Computed values

Task: estimate the r2SCAN+rVV10 result for K₂SmP₂S₇ (#5) (remark: 4f moments left out).
Answer: total magnetic moment per atom 0.0 μB/atom

Q: What does r2SCAN give for MnCo₃ (#225)?
A: The total magnetic moment per atom is 2.3 μB/atom.
When Co0.75Mn0.25 (alloy, Fm-3m) is measured, the saturation moment per atom is 0.5 μB (magnetisation).

Task: estimate the r2SCAN result for Nd₂Cu₂O₅ (#55) (remark: 4f moments left out).
Answer: total magnetic moment per atom 0.0 μB/atom

Q: What does r2SCAN give for LuV₃₁C₃₁H (#12)?
A: The total magnetic moment per atom is 0.0 μB/atom.

Q: What does r2SCAN+U give for Ba3CdFe4(SO4)8 (P1) (remark: the magnetic order is undecided)?
A: The total magnetic moment per atom is 0.2 μB/atom.

Task: estimate the r2SCAN+rVV10 result for LiBaMgAlSiN₄ (#77).
Answer: total magnetic moment per atom 0.0 μB/atom

Task: estimate the r2SCAN result for Cr₈Mn (#139).
Answer: total magnetic moment per atom 0.0 μB/atom

Q: What does r2SCAN+rVV10 give for ZnInGeAs₃ (#8)?
A: The total magnetic moment per atom is 0.0 μB/atom.

Task: estimate the HSE06 result for MgBe2F6 (Ibam).
Answer: total magnetic moment per atom 0.0 μB/atom

Task: estimate the r2SCAN result for Ni₂Pt₂H (#166) (remark: the magnetic order is undecided).
Answer: total magnetic moment per atom 0.3 μB/atom

Q: What does r2SCAN give for Sc2O3 (R-3m)?
A: The total magnetic moment per atom is 0.0 μB/atom.

Q: What does r2SCAN give for Ti₂Ir₂SnTe (#115)?
A: The total magnetic moment per atom is 0.0 μB/atom.

Q: What does r2SCAN+rVV10 give for TlBH4 (F-43m)?
A: The total magnetic moment per atom is 0.0 μB/atom.

Task: estimate the HSE06 result for anatase TiO2 (I41/amd).
Answer: total magnetic moment per atom 0.0 μB/atom

Q: What does r2SCAN give for Mn₃V₃O₈ (#1) (remark: the magnetic order is undecided)?
A: The total magnetic moment per atom is 0.0 μB/atom.

Task: estimate the r2SCAN result for K₂Y₃BO₄N₂ (#166).
Answer: total magnetic moment per atom 0.0 μB/atom